Relaxed structures from a DFT study of B on O's site in ZrSiO4 (I41/amd)

They can include metastable forms and reference structures, such as a clean host or a free molecule. Learned potentials proposed many of the starting structures, and made any amorphous part.

A periodic cell (BO63Si16Zr16, charge -3), relaxed in r2SCAN with forces of up to 0.41 eV/Å left:
96
Lattice="6.6226 -6.6226 5.988 6.6226 6.6226 5.988 -6.6226 -6.6226 5.988" pbc="T T T"
O -1.286 -1.846 2.726
O 1.286 -1.841 2.724
Si 0 -1.618 3.674
Zr 3.277 1.662 3.746
O 3.346 -2.869 4.163
O 3.299 -0.427 4.164
O 0.001 -2.831 4.824
O -0.001 -0.399 4.764
Zr 0 -4.926 5.234
Si 3.318 -1.652 5.226
O -4.465 -4.897 5.606
O 4.463 -4.892 5.605
O -2.063 -4.974 5.694
O 2.063 -4.975 5.694
O 2.1 1.641 5.703
O 4.528 1.644 5.651
O 2.095 -1.655 6.285
O 4.522 -1.633 6.312
Si -3.317 -4.966 6.733
Si 3.316 -4.965 6.733
Zr 6.623 -1.667 6.719
Zr 0.001 -1.643 6.676
Si 3.33 1.643 6.746
Zr 6.623 4.983 6.658
O 6.624 2.803 7.128
O 0 -6.183 7.168
O 0 -3.741 7.162
O 6.623 0.4 7.181
B 6.616 -6.306 7.267
O 6.626 -3.559 7.321
O -3.329 -6.182 7.811
O 3.329 -6.182 7.811
O -3.319 -3.742 7.802
O 3.317 -3.742 7.803
O 3.359 0.416 7.8
O 3.313 2.862 7.808
Zr -3.349 -8.288 8.218
Zr 3.35 -8.289 8.218
Si 0 -4.965 8.234
Zr 3.325 -1.656 8.226
Si 6.623 1.637 8.235
Si 6.622 -4.874 8.31
O -1.229 -1.683 8.59
O 1.23 -1.683 8.59
O -1.223 -8.292 8.663
O 1.223 -8.291 8.663
O 5.385 -1.595 8.707
O 7.861 -1.592 8.707
O -1.236 -4.984 9.28
O 1.236 -4.984 9.279
O 5.402 1.657 9.311
O 7.843 1.656 9.312
O 5.397 -4.739 9.442
O 7.849 -4.743 9.441
Si 0.001 -1.718 9.649
Si 0 -8.314 9.743
Zr 3.346 -4.96 9.736
Zr 3.281 1.667 9.733
Zr 9.965 1.668 9.732
Si 6.623 -1.608 9.75
O 3.313 -2.869 10.14
O 9.932 -2.87 10.139
O 3.275 -9.493 10.153
O 3.326 -7.05 10.152
O 3.299 -0.435 10.158
O 9.949 -0.435 10.158
O 0 -2.976 10.653
O 0.002 -0.499 10.678
O 0 -9.492 10.839
O 0 -7.043 10.765
O 6.622 -0.386 10.817
O 6.624 -2.8 10.859
Si 3.305 -8.275 11.214
Zr 0.001 -4.977 11.222
Zr 6.623 -4.917 11.25
Si 3.331 -1.66 11.22
Si 9.916 -1.661 11.219
Zr -0.002 -11.777 11.465
O 2.095 -4.98 11.639
O 4.523 -4.981 11.693
O 2.101 -8.254 12.3
O 4.529 -8.278 12.273
O 2.14 -1.738 12.289
O 11.106 -1.743 12.29
O 4.554 -1.637 12.286
O 8.692 -1.636 12.286
Si 3.293 -4.979 12.735
Zr 6.623 -1.641 12.748
O 6.623 -6.196 13.125
O 6.624 -3.751 13.163
O 3.265 -6.207 13.788
O 3.309 -3.76 13.795
Zr 3.298 -8.279 14.214
Si 6.623 -4.991 14.235
O 5.351 -5.016 15.212
O 7.895 -5.017 15.212

A periodic cell (BO63Si16Zr16, charge -1, atomic moments summing to 1.2 μB), relaxed in r2SCAN with forces of up to 0.23 eV/Å left:
96
Lattice="6.6226 -6.6226 5.988 6.6226 6.6226 5.988 -6.6226 -6.6226 5.988" pbc="T T T"
O -1.245 -1.73 2.677
O 1.246 -1.727 2.676
Si 0 -1.639 3.704
Zr 3.298 1.663 3.754
O 3.327 -2.876 4.167
O 3.301 -0.43 4.161
O 0.001 -2.85 4.811
O -0.001 -0.403 4.768
Zr 0 -4.946 5.246
Si 3.315 -1.652 5.229
O -4.52 -4.946 5.644
O 4.519 -4.944 5.645
O -2.09 -4.972 5.679
O 2.09 -4.972 5.679
O 2.1 1.643 5.699
O 4.536 1.646 5.662
O 2.093 -1.649 6.292
O 4.528 -1.641 6.307
Zr 6.623 4.845 6.612
Si -3.325 -4.967 6.738
Si 3.325 -4.966 6.739
Zr 6.623 -1.656 6.722
Zr 0 -1.649 6.697
Si 3.328 1.648 6.748
O 6.624 2.796 7.147
O 0 -6.179 7.161
O 0 -3.741 7.157
O 6.624 -3.644 7.203
O 6.623 0.398 7.176
B 6.618 -6.31 7.285
O -3.349 -6.182 7.815
O 3.349 -6.182 7.816
O -3.317 -3.743 7.802
O 3.317 -3.742 7.803
O 3.339 0.427 7.814
O 3.317 2.867 7.816
Zr -3.33 -8.282 8.224
Zr 3.331 -8.282 8.223
Si 0 -4.962 8.232
Zr 3.321 -1.658 8.227
Si 6.623 1.616 8.246
Si 6.622 -4.813 8.338
O -1.228 -1.679 8.608
O 1.229 -1.678 8.607
O -1.224 -8.284 8.659
O 1.224 -8.283 8.659
O 5.397 -1.636 8.684
O 7.849 -1.635 8.684
O -1.228 -4.982 9.291
O 1.228 -4.981 9.292
O 5.403 1.647 9.316
O 7.842 1.647 9.316
O 5.393 -4.741 9.426
O 7.853 -4.743 9.425
Si 0 -8.307 9.727
Zr 3.325 -4.959 9.742
Si 0 -1.693 9.662
Si 6.623 -1.628 9.747
Zr 3.307 1.658 9.735
Zr 9.938 1.658 9.736
O 3.323 -7.053 10.149
O 3.305 -2.872 10.146
O 9.94 -2.872 10.145
O 3.295 -9.499 10.155
O 3.307 -0.435 10.156
O 9.941 -0.435 10.156
O 0.001 -2.941 10.699
O 0.001 -0.478 10.716
O 0 -9.515 10.803
O 0 -7.068 10.783
O 6.622 -0.4 10.808
O 6.623 -2.815 10.861
Zr 0 -11.659 11.243
Si 3.308 -8.274 11.217
Zr 0 -5.004 11.215
Si 3.326 -1.659 11.22
Si 9.92 -1.659 11.22
Zr 6.623 -4.923 11.263
O 2.086 -4.977 11.65
O 4.522 -4.978 11.688
O 2.095 -8.263 12.295
O 4.53 -8.273 12.28
O 2.114 -1.712 12.282
O 11.132 -1.715 12.282
O 4.54 -1.639 12.298
O 8.706 -1.638 12.298
Si 3.294 -4.975 12.737
Zr 6.623 -1.638 12.739
O 6.622 -6.194 13.142
O 6.623 -3.748 13.171
O 3.284 -6.195 13.803
O 3.305 -3.755 13.805
Zr 3.302 -8.281 14.215
Si 6.623 -4.985 14.229
O 5.388 -4.999 15.275
O 7.857 -5 15.274

A periodic cell (BO63Si16Zr16, charge +1), relaxed in r2SCAN with forces of up to 0.52 eV/Å left:
96
Lattice="6.6226 -6.6226 5.988 6.6226 6.6226 5.988 -6.6226 -6.6226 5.988" pbc="T T T"
B -0.004 -0.243 1.928
O -1.115 -1.246 2.574
O 1.114 -1.248 2.573
Si 0.001 -1.523 3.781
Zr 3.312 1.68 3.758
O 3.238 -2.848 4.127
O 3.311 -0.424 4.159
O 0 -2.833 4.689
O 0.001 -0.366 4.883
Zr -0.001 -4.957 5.215
Si 3.304 -1.648 5.227
O -4.544 -4.999 5.666
O 4.543 -4.999 5.666
O -2.096 -4.945 5.654
O 2.097 -4.946 5.653
O 2.107 1.678 5.71
O 4.553 1.653 5.655
O 4.534 -1.697 6.289
O 2.085 -1.639 6.295
Zr 6.625 4.701 6.523
Si -3.315 -4.957 6.732
Si 3.315 -4.956 6.732
Zr 6.623 -1.756 6.739
Zr 0 -1.615 6.74
Si 3.345 1.667 6.746
O 0.001 -6.164 7.124
O 6.623 -3.952 7.137
O 0.001 -3.723 7.132
O 6.623 0.326 7.16
O 6.624 2.757 7.159
O -3.338 -6.174 7.807
O 3.338 -6.174 7.807
O -3.301 -3.738 7.801
O 3.3 -3.738 7.8
O 3.346 0.441 7.811
O 3.367 2.893 7.815
Zr -3.276 -8.25 8.214
Zr 3.274 -8.25 8.216
Si 0 -4.95 8.205
Zr 3.319 -1.656 8.22
Si 6.623 1.539 8.231
Si 6.623 -4.995 8.396
O -1.227 -1.624 8.615
O 1.228 -1.623 8.615
O -1.221 -8.281 8.657
O 1.221 -8.281 8.657
O 5.411 -1.715 8.65
O 7.836 -1.715 8.651
O -1.22 -5.004 9.276
O 1.22 -5.003 9.276
O 5.407 1.61 9.3
O 7.839 1.609 9.301
O 5.38 -4.767 9.425
O 7.866 -4.768 9.425
Si 0 -8.321 9.728
Zr 3.312 -4.942 9.747
Si 0 -1.654 9.66
Si 6.623 -1.657 9.731
Zr 3.324 1.652 9.727
Zr 9.922 1.652 9.724
O 3.385 -9.469 10.114
O 3.311 -7.046 10.148
O 3.289 -2.861 10.144
O 9.957 -2.862 10.145
O 3.323 -0.431 10.148
O 9.924 -0.431 10.149
O 0.001 -2.948 10.645
O -0.001 -9.548 10.793
O 0 -7.117 10.807
O 0.001 -0.466 10.769
O 6.623 -0.408 10.771
O 6.624 -2.813 10.87
Zr 0 -11.641 11.189
Si 3.319 -8.27 11.215
Zr 0 -5.071 11.181
Si 9.927 -1.651 11.217
Si 3.321 -1.649 11.217
Zr 6.622 -4.881 11.306
O 2.07 -4.969 11.644
O 4.515 -4.945 11.698
O 2.089 -8.321 12.277
O 4.538 -8.262 12.282
O 2.105 -1.694 12.288
O 11.142 -1.695 12.291
O 4.532 -1.629 12.303
O 8.715 -1.629 12.303
Si 3.278 -4.956 12.736
Zr 6.622 -1.618 12.715
O 6.623 -6.16 13.175
O 6.623 -3.711 13.186
O 3.275 -6.183 13.799
O 3.256 -3.729 13.803
Zr 3.305 -8.278 14.208
Si 6.622 -4.946 14.238
O 5.394 -4.958 15.296
O 7.852 -4.957 15.295

A periodic cell (BO63Si16Zr16, charge +3), relaxed in r2SCAN with forces of up to 0.20 eV/Å left:
96
Lattice="6.6226 -6.6226 5.988 6.6226 6.6226 5.988 -6.6226 -6.6226 5.988" pbc="T T T"
O 1.158 -1.617 2.6
Zr 3.344 1.664 3.726
Si 0.062 -1.574 3.779
O 3.274 -2.877 4.149
O 3.299 -0.438 4.167
O -0.076 -2.854 4.733
O 0.112 -0.399 4.865
Zr 0.015 -4.969 5.231
Si 3.309 -1.667 5.235
O -2.087 -4.963 5.647
O 4.605 -4.88 5.607
O 2.143 -5.057 5.72
O -4.548 -5.02 5.681
O 2.116 1.669 5.664
O 4.553 1.652 5.652
O 2.099 -1.698 6.324
O 4.541 -1.693 6.299
Si -3.299 -4.964 6.73
Si 3.419 -4.929 6.692
Zr 6.641 -1.634 6.734
Si 3.341 1.622 6.725
Zr 6.673 4.876 6.667
Zr 0.003 -1.642 6.761
O -0.008 -6.176 7.139
O 6.658 -3.83 7.1
O 0.024 -3.733 7.131
O 6.648 0.449 7.146
O 6.593 2.893 7.19
O 3.832 -6.264 7.69
O -3.313 -6.179 7.812
O -3.294 -3.739 7.794
O 3.336 0.414 7.8
O 3.351 2.84 7.814
O 3.327 -3.828 7.864
Si 6.727 -5.038 8.147
Zr 3.19 -8.409 8.222
Zr -3.296 -8.271 8.24
Si 0.001 -4.952 8.204
Zr 3.323 -1.659 8.215
Si 6.644 1.642 8.245
B 5.189 -6.401 8.265
O -1.227 -8.259 8.641
O 1.197 -8.228 8.627
O 5.417 -1.683 8.625
O 7.854 -1.656 8.638
O 5.376 -7.793 8.707
O -1.2 -1.62 8.667
O 1.238 -1.607 8.678
O 5.366 -5.263 9.213
O 1.238 -5.012 9.268
O 7.842 -4.966 9.297
O -1.198 -4.943 9.298
O 5.418 1.633 9.305
O 7.859 1.66 9.322
Si -0.02 -8.227 9.714
Si 6.631 -1.666 9.707
Si 0.016 -1.605 9.744
Zr 3.351 1.623 9.737
Zr 9.951 1.649 9.711
Zr 3.219 -4.9 9.829
O 3.337 -9.481 10.129
O 3.244 -7.035 10.104
O 9.938 -2.88 10.145
O 3.339 -0.435 10.136
O 3.327 -2.863 10.165
O 9.998 -0.434 10.172
O 0.032 -9.454 10.772
O -0.007 -7.029 10.798
O 0.052 -2.863 10.789
O 6.592 -2.91 10.753
O 6.629 -0.451 10.791
O -0.004 -0.409 10.885
Zr 0.036 -11.496 11.096
Si 3.313 -8.244 11.207
Zr -0.016 -4.974 11.217
Si 9.975 -1.67 11.226
Si 3.328 -1.63 11.224
Zr 6.682 -4.952 11.281
O 4.54 -4.954 11.63
O 2.086 -4.922 11.673
O 2.098 -8.273 12.283
O 4.545 -8.225 12.27
O 11.188 -1.75 12.326
O 2.097 -1.619 12.285
O 4.534 -1.647 12.301
O 8.742 -1.643 12.305
Si 3.334 -4.952 12.732
Zr 6.601 -1.629 12.685
O 6.649 -6.162 13.143
O 6.669 -3.716 13.127
O 3.324 -6.174 13.798
O 3.321 -3.728 13.791
Zr 3.326 -8.274 14.214
Si 6.654 -4.935 14.193
O 5.431 -4.927 15.252
O 7.876 -4.929 15.266

A periodic cell (BO63Si16Zr16, charge -2, atomic moments summing to 0.5 μB), relaxed in r2SCAN with forces of up to 0.39 eV/Å left:
96
Lattice="6.6226 -6.6226 5.988 6.6226 6.6226 5.988 -6.6226 -6.6226 5.988" pbc="T T T"
O -1.275 -1.821 2.715
O 1.275 -1.82 2.715
Si 0 -1.636 3.688
Zr 3.285 1.665 3.752
O 3.352 -2.878 4.173
O 3.301 -0.432 4.161
O 0 -2.842 4.828
O 0 -0.402 4.76
Zr -0.001 -4.936 5.239
Si 3.32 -1.652 5.229
O -4.498 -4.931 5.638
O 4.497 -4.93 5.637
O -2.08 -4.973 5.686
O 2.08 -4.974 5.685
O 2.098 1.641 5.699
O 4.53 1.646 5.659
O 2.095 -1.653 6.287
O 4.526 -1.632 6.314
Zr 6.624 4.917 6.648
Si -3.318 -4.966 6.739
Si 3.318 -4.966 6.739
Zr 6.623 -1.659 6.729
Zr 0 -1.647 6.687
Si 3.325 1.646 6.747
O 6.623 2.802 7.14
B 6.621 -6.298 7.228
O 0 -6.181 7.163
O 0 -3.746 7.158
O 6.623 0.4 7.184
O 6.623 -3.586 7.27
O -3.348 -6.182 7.816
O 3.347 -6.181 7.816
O -3.314 -3.741 7.803
O 3.313 -3.742 7.803
O 3.345 0.423 7.808
O 3.31 2.864 7.813
Zr -3.343 -8.289 8.222
Zr 3.344 -8.288 8.223
Si 0 -4.966 8.234
Zr 3.32 -1.655 8.23
Si 6.623 1.629 8.242
Si 6.623 -4.855 8.311
O -1.229 -1.689 8.591
O 1.23 -1.689 8.591
O -1.223 -8.282 8.661
O 1.223 -8.282 8.661
O 5.389 -1.61 8.7
O 7.857 -1.609 8.7
O -1.233 -4.988 9.285
O 1.234 -4.987 9.284
O 5.402 1.652 9.315
O 7.844 1.652 9.315
O 5.394 -4.742 9.422
O 7.852 -4.743 9.422
Si 0 -1.708 9.649
Si 0 -8.3 9.735
Zr 3.338 -4.957 9.742
Zr 3.295 1.659 9.736
Zr 9.951 1.659 9.734
Si 6.623 -1.617 9.75
O 3.323 -7.054 10.15
O 3.305 -2.87 10.147
O 9.941 -2.87 10.147
O 3.271 -9.501 10.162
O 3.301 -0.433 10.159
O 9.946 -0.433 10.159
O 0 -2.961 10.671
O 0.001 -0.488 10.676
O 0 -9.491 10.822
O 0 -7.048 10.776
O 6.622 -0.393 10.814
O 6.623 -2.808 10.86
Si 3.303 -8.275 11.217
Zr 0 -4.984 11.221
Si 3.325 -1.657 11.222
Si 9.922 -1.657 11.222
Zr 0 -11.687 11.307
Zr 6.622 -4.921 11.25
O 2.092 -4.977 11.647
O 4.525 -4.981 11.687
O 2.097 -8.255 12.301
O 4.528 -8.276 12.275
O 2.121 -1.713 12.288
O 11.125 -1.714 12.288
O 4.544 -1.638 12.292
O 8.702 -1.638 12.292
Si 3.297 -4.977 12.736
Zr 6.622 -1.641 12.74
O 6.623 -6.195 13.13
O 6.623 -3.75 13.167
O 3.278 -6.2 13.796
O 3.312 -3.758 13.801
Zr 3.303 -8.278 14.217
Si 6.623 -4.99 14.228
O 5.374 -5.006 15.249
O 7.872 -5.006 15.248

A periodic cell (BO63Si16Zr16, atomic moments summing to 0.6 μB), relaxed in r2SCAN with forces of up to 0.14 eV/Å left:
96
Lattice="6.6226 -6.6226 5.988 6.6226 6.6226 5.988 -6.6226 -6.6226 5.988" pbc="T T T"
O -1.238 -1.708 2.66
O 1.239 -1.707 2.66
Si 0 -1.631 3.705
Zr 3.313 1.667 3.759
O 3.336 -2.883 4.172
O 3.304 -0.434 4.16
O 0 -2.848 4.802
O -0.001 -0.394 4.766
Zr 0 -4.943 5.248
Si 3.315 -1.653 5.232
O -4.563 -4.995 5.69
O -2.109 -4.966 5.669
O 2.108 -4.966 5.67
O 4.564 -4.992 5.69
O 2.102 1.649 5.693
O 4.541 1.649 5.662
O 2.092 -1.648 6.293
O 4.532 -1.646 6.307
Zr 6.623 4.761 6.614
Si -3.327 -4.966 6.744
Si 3.327 -4.966 6.744
Zr 0 -1.643 6.701
Zr 6.622 -1.648 6.722
Si 3.329 1.652 6.746
O 0 -6.172 7.149
O 0 -3.737 7.153
O 6.624 -3.67 7.167
O 6.623 0.389 7.175
O 6.624 2.774 7.156
B 6.615 -6.353 7.359
O -3.37 -6.181 7.821
O 3.373 -6.18 7.82
O -3.31 -3.741 7.804
O 3.309 -3.74 7.804
O 3.336 0.434 7.815
O 3.328 2.874 7.813
Zr -3.319 -8.282 8.229
Zr 3.319 -8.281 8.228
Si 0 -4.958 8.225
Zr 3.315 -1.655 8.226
Si 6.622 1.591 8.256
Si 6.621 -4.76 8.358
O -1.223 -8.272 8.649
O 1.224 -8.271 8.65
O -1.225 -1.663 8.614
O 1.225 -1.662 8.614
O 5.399 -1.649 8.677
O 7.847 -1.648 8.677
O -1.225 -4.986 9.288
O 1.225 -4.987 9.288
O 5.401 1.64 9.32
O 7.843 1.64 9.32
O 5.381 -4.737 9.408
O 7.864 -4.744 9.406
Si 0 -8.291 9.714
Zr 3.309 -4.956 9.746
Si 0 -1.669 9.672
Si 6.623 -1.629 9.743
Zr 3.312 1.653 9.73
Zr 9.933 1.653 9.731
O 3.32 -7.056 10.148
O 3.287 -9.505 10.16
O 3.289 -2.868 10.152
O 9.954 -2.868 10.152
O 3.305 -0.428 10.152
O 9.942 -0.428 10.153
O 0.002 -2.937 10.699
O 0 -0.462 10.742
O 0 -9.505 10.785
O 0 -7.069 10.785
O 6.622 -0.402 10.805
O 6.625 -2.82 10.854
Zr 0.001 -11.604 11.181
Si 3.308 -8.275 11.22
Zr -0.001 -5.018 11.204
Si 3.314 -1.648 11.22
Si 9.932 -1.648 11.22
Zr 6.623 -4.926 11.271
O 2.081 -4.974 11.65
O 4.521 -4.974 11.68
O 2.091 -8.268 12.295
O 4.53 -8.27 12.283
O 2.09 -1.669 12.281
O 11.157 -1.673 12.281
O 4.527 -1.637 12.3
O 8.72 -1.636 12.3
Si 3.294 -4.971 12.733
Zr 6.623 -1.633 12.725
O 6.622 -6.185 13.14
O 6.623 -3.737 13.163
O 3.285 -6.188 13.804
O 3.293 -3.75 13.801
Zr 3.308 -8.278 14.215
Si 6.623 -4.972 14.216
O 5.393 -4.978 15.274
O 7.852 -4.979 15.274

A periodic cell (BO63Si16Zr16, charge +2, atomic moments summing to 0.6 μB), relaxed in r2SCAN with forces of up to 0.24 eV/Å left:
96
Lattice="6.6226 -6.6226 5.988 6.6226 6.6226 5.988 -6.6226 -6.6226 5.988" pbc="T T T"
O 1.145 -1.583 2.627
Zr 3.339 1.659 3.726
Si 0.029 -1.589 3.788
O 3.268 -2.883 4.153
O 3.296 -0.441 4.168
O -0.066 -2.867 4.747
O 0.094 -0.418 4.879
Zr 0.032 -4.974 5.231
Si 3.304 -1.67 5.235
O -4.479 -4.958 5.629
O 4.607 -4.916 5.617
O 2.146 -5.058 5.722
O -2.051 -4.972 5.654
O 4.552 1.65 5.652
O 2.116 1.665 5.662
O 2.095 -1.701 6.326
O 4.534 -1.688 6.299
Si -3.273 -4.961 6.725
Si 3.421 -4.947 6.698
Zr 6.633 -1.639 6.741
Si 3.341 1.618 6.722
Zr 6.648 5.032 6.7
Zr 0.002 -1.64 6.764
O 6.627 -3.812 7.129
O 0.036 -3.734 7.137
O 6.659 0.478 7.146
O 0.005 -6.18 7.154
O 6.602 2.945 7.197
O 3.747 -6.276 7.737
O -3.293 -6.18 7.802
O -3.28 -3.739 7.793
O 3.333 0.408 7.795
O 3.343 2.834 7.811
O 3.341 -3.826 7.854
Si 6.841 -5.172 8.013
Zr 3.169 -8.417 8.223
Zr -3.312 -8.271 8.234
B 5.151 -6.461 8.241
Si 0.013 -4.95 8.215
Zr 3.32 -1.662 8.216
Si 6.656 1.688 8.234
O -1.242 -8.255 8.648
O 1.178 -8.236 8.637
O 5.41 -1.653 8.628
O 7.85 -1.646 8.641
O -1.205 -1.618 8.662
O 1.234 -1.609 8.681
O 5.313 -7.855 8.763
O 5.419 -5.327 9.143
O 1.252 -4.988 9.277
O 7.852 -4.99 9.294
O -1.191 -4.927 9.302
O 5.431 1.646 9.302
O 7.873 1.671 9.319
Si -0.037 -8.215 9.727
Si 6.626 -1.662 9.706
Si 0.007 -1.603 9.746
Zr 3.363 1.627 9.732
Zr 9.969 1.645 9.71
Zr 3.254 -4.919 9.803
O 3.334 -9.483 10.13
O 3.215 -7.037 10.126
O 9.928 -2.88 10.142
O 3.332 -0.438 10.14
O 3.331 -2.867 10.157
O 9.979 -0.44 10.169
O 6.582 -2.909 10.745
O 0.019 -9.44 10.786
O -0.014 -7.01 10.803
O 0.026 -2.833 10.807
O 6.631 -0.451 10.795
O -0.01 -0.384 10.856
Zr 0.071 -11.493 11.139
Si 3.304 -8.253 11.212
Zr 6.687 -4.96 11.237
Zr -0.003 -4.928 11.238
Si 9.956 -1.674 11.229
Si 3.32 -1.638 11.225
O 4.551 -4.963 11.608
O 2.107 -4.916 11.665
O 2.095 -8.286 12.295
O 4.541 -8.236 12.271
O 4.533 -1.651 12.296
O 8.714 -1.658 12.297
O 11.152 -1.746 12.335
O 2.105 -1.629 12.296
Si 3.349 -4.952 12.722
Zr 6.591 -1.637 12.691
O 6.653 -6.163 13.144
O 6.661 -3.72 13.118
O 3.338 -6.176 13.789
O 3.345 -3.732 13.787
Zr 3.32 -8.274 14.215
Si 6.657 -4.934 14.195
O 5.436 -4.925 15.258
O 7.885 -4.925 15.261

A periodic cell (BO63Si16Zr16, charge +5), relaxed in r2SCAN with forces of up to 0.33 eV/Å left:
96
Lattice="6.6226 -6.6226 5.988 6.6226 6.6226 5.988 -6.6226 -6.6226 5.988" pbc="T T T"
O -1.218 -1.782 2.6
O 1.215 -1.754 2.653
Si -0.023 -1.733 3.73
Zr 3.33 1.64 3.735
O 3.309 -0.468 4.15
O 3.408 -2.928 4.192
O -0.03 -0.452 4.733
O -0.017 -2.912 4.871
Zr -0.03 -5.035 5.116
Si 3.328 -1.678 5.237
O 2.069 -4.889 5.633
O 2.104 1.678 5.616
O -4.538 -5.041 5.673
O -2.071 -4.9 5.65
O 4.552 1.637 5.663
O 4.588 -5.218 5.755
O 2.087 -1.68 6.292
O 4.537 -1.699 6.325
B 4.852 -6.435 6.628
Zr 0.009 -1.491 6.643
Si -3.283 -4.962 6.736
Si 3.221 -4.871 6.713
Si 3.315 1.653 6.704
Zr 6.631 -1.672 6.762
Zr 6.776 4.704 6.781
O 6.255 -6.278 7.088
O 0.03 -6.019 7.053
O 6.645 -3.822 7.075
O 6.602 2.775 7.129
O 6.645 0.37 7.152
O 3.707 -6.272 7.559
O -3.272 -6.192 7.793
O -3.279 -3.752 7.82
O 3.294 0.45 7.792
O 3.371 2.881 7.783
O 3.242 -3.782 7.856
O 0.032 -3.449 7.872
Zr -3.259 -8.249 8.247
Si 6.596 -4.97 8.208
Zr 3.321 -1.607 8.224
Si 6.62 1.563 8.216
Zr 3.252 -8.389 8.329
Si 0.035 -5.039 8.32
O -1.193 -8.212 8.613
O 1.218 -8.186 8.628
O 7.858 -1.734 8.629
O 5.419 -1.707 8.654
O -1.236 -1.484 8.684
O 1.261 -1.472 8.697
O 7.845 -5.082 9.205
Si 0.014 -2.335 9.227
O 1.302 -5.188 9.315
O 5.396 -4.929 9.276
O 5.406 1.595 9.276
O 7.836 1.65 9.267
O -1.187 -5.133 9.369
Zr 9.906 1.66 9.615
Si -0.002 -8.209 9.693
Si 6.651 -1.703 9.707
Zr 3.343 1.626 9.709
Zr 3.344 -4.912 9.827
O 3.353 -7.066 10.105
O 3.393 -0.406 10.146
O 9.791 -0.383 10.089
O 3.247 -9.51 10.163
O 3.283 -2.851 10.158
O 10.088 -2.855 10.175
O 0.015 -9.463 10.741
O 0.035 -2.894 10.735
O 0.001 -7.095 10.846
O 6.683 -2.89 10.811
O 6.674 -0.473 10.778
Zr 0.123 -11.37 11.1
Si 9.97 -1.582 11.143
Si 3.313 -8.262 11.223
Zr 0.005 -5.087 11.238
Zr 6.652 -4.955 11.188
Si 3.342 -1.62 11.212
O 4.556 -4.928 11.638
O 2.105 -4.931 11.655
O 11.414 -1.151 12.001
O 2.092 -8.267 12.285
O 4.548 -8.275 12.276
O 4.548 -1.653 12.295
O 8.892 -1.659 12.347
O 2.072 -1.557 12.252
Si 3.336 -4.934 12.709
Zr 6.641 -1.657 12.683
O 6.636 -6.124 13.068
O 6.641 -3.701 13.167
O 3.337 -6.16 13.763
O 3.318 -3.717 13.784
Zr 3.324 -8.268 14.179
Si 6.629 -4.955 14.191
O 5.453 -5.016 15.332
O 7.858 -4.966 15.275

A periodic cell (BO63Si16Zr16, charge +4, atomic moments summing to 0.5 μB), relaxed in r2SCAN with forces of up to 0.34 eV/Å left:
96
Lattice="6.6226 -6.6226 5.988 6.6226 6.6226 5.988 -6.6226 -6.6226 5.988" pbc="T T T"
O 1.15 -1.618 2.584
Zr 3.339 1.662 3.704
Si 0.071 -1.596 3.777
O 3.303 -2.895 4.165
O 3.293 -0.449 4.151
O -0.023 -2.865 4.743
O 0.087 -0.406 4.854
Zr 0.036 -4.97 5.229
Si 3.331 -1.671 5.228
O -2.078 -4.934 5.644
O 4.547 1.619 5.625
O 2.164 -5.077 5.741
O -4.537 -4.974 5.656
O 4.628 -5.019 5.691
O 2.114 1.647 5.65
O 2.126 -1.688 6.323
O 4.566 -1.674 6.286
Si -3.299 -4.942 6.718
Zr 6.661 -1.618 6.71
Si 3.341 1.568 6.692
Zr 6.67 4.852 6.659
Si 3.418 -5.007 6.756
Zr 0.048 -1.643 6.768
O -0.004 -6.178 7.135
O 6.605 -3.846 7.12
O 0.045 -3.732 7.136
O 6.651 0.452 7.137
O 6.576 2.889 7.184
O -3.327 -6.159 7.801
O -3.32 -3.715 7.773
O 3.342 0.397 7.792
O 3.366 2.789 7.771
O 3.614 -6.314 7.857
O 3.356 -3.823 7.865
Zr 3.14 -8.52 8.079
Zr -3.293 -8.265 8.247
Si -0.007 -4.953 8.198
Si 6.72 -5.028 8.183
Zr 3.349 -1.631 8.194
Si 6.65 1.64 8.244
O -1.217 -8.267 8.633
O 1.221 -8.203 8.63
O 5.431 -1.669 8.607
O 7.867 -1.674 8.597
O 5.365 -7.856 8.7
O -1.182 -1.611 8.666
O 1.258 -1.604 8.682
B 4.62 -6.62 8.959
O 5.357 -5.386 9.167
O 1.222 -4.997 9.285
O -1.208 -4.938 9.283
O 7.812 -4.939 9.336
O 5.426 1.642 9.304
O 7.873 1.656 9.313
Si -0.011 -8.229 9.704
Si 6.648 -1.67 9.684
Si 0.03 -1.6 9.744
Zr 3.365 1.644 9.736
Zr 9.956 1.644 9.724
Zr 3.144 -4.702 9.847
O 3.345 -9.411 10.066
O 3.643 -6.925 10.07
O 9.964 -2.89 10.111
O 3.341 -0.376 10.138
O 9.974 -0.442 10.135
O 3.325 -2.768 10.164
O 6.569 -2.912 10.735
O 0.046 -9.445 10.778
O -0.005 -7.022 10.778
O 0.053 -2.864 10.787
O 6.65 -0.454 10.771
O 0.01 -0.412 10.893
Zr 0.04 -11.49 11.095
Si 3.416 -8.228 11.177
Zr -0.038 -4.98 11.216
Si 9.968 -1.679 11.176
Si 3.32 -1.545 11.24
Zr 6.683 -4.945 11.3
O 4.528 -4.876 11.607
O 2.083 -4.904 11.673
O 2.148 -8.134 12.173
O 8.714 -1.71 12.237
O 4.597 -8.263 12.271
O 11.162 -1.723 12.299
O 2.088 -1.595 12.286
O 4.526 -1.602 12.305
Si 3.341 -4.923 12.734
Zr 6.577 -1.621 12.663
O 6.638 -6.15 13.147
O 6.673 -3.706 13.13
O 3.364 -6.156 13.781
O 3.315 -3.71 13.799
Zr 3.351 -8.256 14.189
Si 6.653 -4.925 14.202
O 5.437 -4.913 15.276
O 7.886 -4.916 15.259
